## CaF2-type NiSi2
PET-OMat-S (machine-learned potential) results
remark: without LO-TO splitting
maximum zone-center phonon frequency (no LO-TO splitting): 300 cm-1

## InAl2Sb3 (space group P3m1, trigonal)
GGA-PBEsol results
remark: without LO-TO splitting
maximum zone-center phonon frequency (no LO-TO splitting): 317 cm-1

## Cd2HgS2Se (space group Cm, monoclinic)
r²SCAN results
remark: without LO-TO splitting
maximum zone-center phonon frequency (no LO-TO splitting): 282 cm-1

## InGaAsSb (space group R3m)
r²SCAN results
remark: without LO-TO splitting
maximum zone-center phonon frequency (no LO-TO splitting): 242 cm-1

## alabandite (MnS)
GGA-PBE results
remark: not the ground state; without LO-TO splitting
maximum zone-center phonon frequency (no LO-TO splitting): 221 cm-1
lab value: highest zone-centre phonon = 185 cm⁻¹ (rock salt, infrared reflectance)

## Al4TeSeS2 (space group Pm, monoclinic)
LDA results
remark: without LO-TO splitting
maximum zone-center phonon frequency (no LO-TO splitting): 470 cm-1

## YC6 (space group Pm-3m)
SevenNet-l3i5 (machine-learned potential) results
remark: without LO-TO splitting
maximum zone-center phonon frequency (no LO-TO splitting): 2149 cm-1

## BSb, nanosheet
LDA results
remark: without LO-TO splitting
maximum zone-center phonon frequency (no LO-TO splitting): 734 cm-1

## wurtzite InN (space group P63mc), -1% biaxial strain in the (11-20) plane
PW91 results
remark: without LO-TO splitting
maximum zone-center phonon frequency (no LO-TO splitting): 535 cm-1
lab value: InN (F-43m): highest zone-centre phonon = 457 cm⁻¹ (film, Raman scattering)

## Fe6CoNi (space group P4/mmm, tetragonal)
PET-OMat-S (machine-learned potential) results
remark: without LO-TO splitting
maximum zone-center phonon frequency (no LO-TO splitting): 297 cm-1

## PbSnO2Te (space group I4mm, tetragonal)
SevenNet-l3i5 (machine-learned potential) results
remark: without LO-TO splitting
maximum zone-center phonon frequency (no LO-TO splitting): 461 cm-1

## D022 MoAl3
GGA-PBEsol results
remark: without LO-TO splitting
maximum zone-center phonon frequency (no LO-TO splitting): 379 cm-1

## Ga2AlP3 (space group P3m1), +2.4% biaxial strain in the (0001) plane
MACE-MPA-0+D3(BJ) (machine-learned potential) results
remark: without LO-TO splitting
maximum zone-center phonon frequency (no LO-TO splitting): 438 cm-1

## NbZn3 (space group Pm-3m, cubic), in the MnZn3 lattice
GGA-PBEsol results
remark: without LO-TO splitting
maximum zone-center phonon frequency (no LO-TO splitting): 308 cm-1

## WO3 (space group Pm-3m)
GGA-PBE results
remark: without LO-TO splitting
maximum zone-center phonon frequency (no LO-TO splitting): 569 cm-1

## P2Se5 (space group Fdd2, orthorhombic)
MACE-MPA-0 (machine-learned potential) results
remark: without LO-TO splitting
maximum zone-center phonon frequency (no LO-TO splitting): 498 cm-1